## hexagonal ordered W0.5Mo0.5S2 [P-6m2], neutral vacancy on the molybdenum sublattice (VMo), 24-atom supercell, elemental reference states
vdW-DF2 results
remark: doubtful: it includes the strain energy of another functional's geometry
E_form: 5.28 eV

## monoclinic ordered Zr0.25Ti0.75O2 [C2/m]
DFT-PBE results
volume per atom: 11.3 Å³ per atom

## rhombohedral TlBiSe2 [R-3m], (11-20) face, 8.6 Å slab
DFT-PBE results
ionization potential: 4.70 eV

## B3P2N, 2D sheet
WC results
calculated VBM–CBM gap: 0.86 eV

## orthorhombic In3Ga3P2As4 [C222]
MACE-MPA-0 (machine-learned potential) results
bulk modulus B0: 61 GPa

## monoclinic ordered NbAs0.5P0.5 [Pc], (0 1 0) face, 4.8 Å slab
DFT-PBEsol results
specific surface energy: 1.97 J/m^2

## monoclinic ordered Si2.5Ge0.5N4 [Pm], neutral vacancy on the nitrogen sublattice (VN) (site 5 of 8), calculated in a cell of 28 atoms
DFT-PBE results
remark: doubtful
total magnetic moment per cell: 0.484 μ_B
largest single-site spin moment (m_max): 0.069 μ_B

## orthorhombic HfPtS2Se2 [Imm2]
DFT-PBE results
volume per atom: 23.1 Å³ per atom

## PdAuCuSn2 [P3m1], (11-20) surface, 4.4 Å film
DFT-r2SCAN results
work function φ: 4.45 eV

## trigonal BaZrS3 [P3m1], (11-20) face, 8.9 Å slab
DFT-PBEsol results
mean distance to the closest neighbouring atom: 2.556 Å
z_max − z_min of the slab's atomic positions: 8.077 Å
shortest interatomic distance: 2.373 Å

## chalcopyrite BeSiAs2, selenium-for-arsenic substitution (SeAs), site fraction 1/16
WC results
remark: doubtful
total magnetic moment per cell: 0.043 μ_B
largest single-site spin moment (m_max): 0.003 μ_B

## rutile OsO2
PW91 results
electronic DOS in a window of about ±0.2 eV centered on the Fermi energy: 0.494 states/eV per atom

## trigonal AuCuSb2 [P-3m1], platinum-for-copper substitution (PtCu), site fraction 1/9
DFT-PBEsol results
lattice parameter a: 4.286 Å
lattice parameter c: 5.290 Å
average distance from the dopant site to its 8 nearest neighbors: 2.759 Å
volume change per atom: 0.628 %

## triclinic Li2CuMoWO8 [P1], neutral vacancy on the lithium sublattice (VLi) (site 2 of 2), calculated in a cell of 26 atoms
DFT-PBE results
total magnetic moment per cell: 0.994 μ_B
largest single-site spin moment (m_max): 0.564 μ_B

## PdTeSe [P21/c], (010) surface, 6.4 Å film
DFT-PBE results
mean distance to the closest neighbouring atom: 2.603 Å
z_max − z_min of the slab's atomic positions: 5.059 Å
shortest interatomic distance: 2.471 Å

## rhombohedral ordered GaTe0.5Se0.5 [R3m], 2D sheet, 3 layers thick
HSE06@PBE results
calculated VBM–CBM gap: 1.12 eV
experiment: GaTe0.5Se0.5 (alloy, monoclinic, C2/m): band gap = 1.8 eV (nanostructure, photoluminescence)